DFT results

boron carbide (B₄C) in Cm / r2SCAN / bulk modulus 245 GPa; vs measured: B4C (rhombohedral boron carbide, R-3m): bulk modulus 233.3 GPa (ceramic, 300 K, resonant ultrasound spectroscopy)
Na₂In₂GeS₆ in Cc / r2SCAN / lattice constant a 12.164 Å / lattice constant b 7.928 Å / lattice constant c 12.398 Å / cell angle β 108.67 degrees; vs measured: a = 12.165, b = 7.821, c = 12.236 Å (single crystal, 293 K, single-crystal X-ray diffraction, on the paper's own axes)
Zn₂In₂S₅ in R3m / r2SCAN / volume 22.1 Å³/atom; vs measured: volume 22.00 Å³/atom (diffraction)
boron subphosphide (B₆P) in R-3m / rev-vdW-DF2 / calculated band gap 2.45 eV; vs measured: band gap 3.3 eV (300 K, indirect)